Calculated properties

| crystal | symmetry | case | functional | remark | result | experiment |
|---|---|---|---|---|---|---|
| Ti2W2AlC3 | P3m1, No. 156 | uniaxial [0001] strain of +1% | GGA-PBE | - | average DOS within approximately ±0.4 eV of the Fermi level 0.300 states/eV per atom; strain-induced change in total energy 1.079 meV atom⁻¹; uniaxial stress σ (positive in tension) 3.008 GPa | - |
| KCoF3 | P4/mmm, No. 123 | at 1.5 GPa | rSCAN | - | average DOS within approximately ±0.4 eV of the Fermi level 0.693 states/eV per atom; maximum spin magnetic moment on a single atom 2.727 μ_B | KCoF3 (P4/mmm) at ambient pressure: ordered moment = 3.33 μB (powder, for Co, neutron diffraction) |
| W3TiSi8 | Immm, No. 71 | - | GGA-PBEsol | - | average DOS within approximately ±0.4 eV of the Fermi level 0.260 states/eV per atom | - |
| NiCo3Si8 | R-3m, No. 166 | at 4 GPa | r²SCAN | - | average DOS within approximately ±0.4 eV of the Fermi level 0.248 states/eV per atom | - |
| Ta2WC3 | C2/m, No. 12 | - | revPBE | - | average DOS within approximately ±0.4 eV of the Fermi level 0.360 states/eV per atom | - |
| TaCo3 | R-3m, No. 166 | - | WC | - | average DOS within approximately ±0.4 eV of the Fermi level 1.120 states/eV per atom | - |
| Nb2WMoSe8 | Pmm2, No. 25 | uniaxial [001] strain of -2.25%, laterally clamped | r2SCAN+D3(BJ) | doubtful: the average over energy may be far from the value at the Fermi level itself, and can even change the other way | average DOS within approximately ±0.4 eV of the Fermi level 0.431 states/eV per atom | - |
| AgAuPd2In8 | P422, No. 89 | - | GGA-PBE | doubtful | average DOS within approximately ±0.4 eV of the Fermi level 0.368 states/eV per atom | - |
| Pd2Ni5 | R-3m, No. 166 | ISPIN = 1 | r²SCAN | doubtful: the average over energy may be far from the value at the Fermi level itself, and can even change the other way | average DOS within approximately ±0.4 eV of the Fermi level 1.941 states/eV per atom | - |
| B2 MnAu | - | - | LDA | - | average DOS within approximately ±0.4 eV of the Fermi level 0.639 states/eV per atom; maximum spin magnetic moment on a single atom 3.532 μ_B | MnAu (phase not stated): ordered moment = 4.6 μB (for Mn, neutron diffraction) |
| TaW2Co8Ni | Pmm2 | - | GGA-PBEsol | - | average DOS within approximately ±0.4 eV of the Fermi level 0.834 states/eV per atom; maximum spin magnetic moment on a single atom 0.000 μ_B | - |
| ZrTi3N4 | I4/mmm, No. 139 | - | r²SCAN | - | average DOS within approximately ±0.4 eV of the Fermi level 0.415 states/eV per atom | - |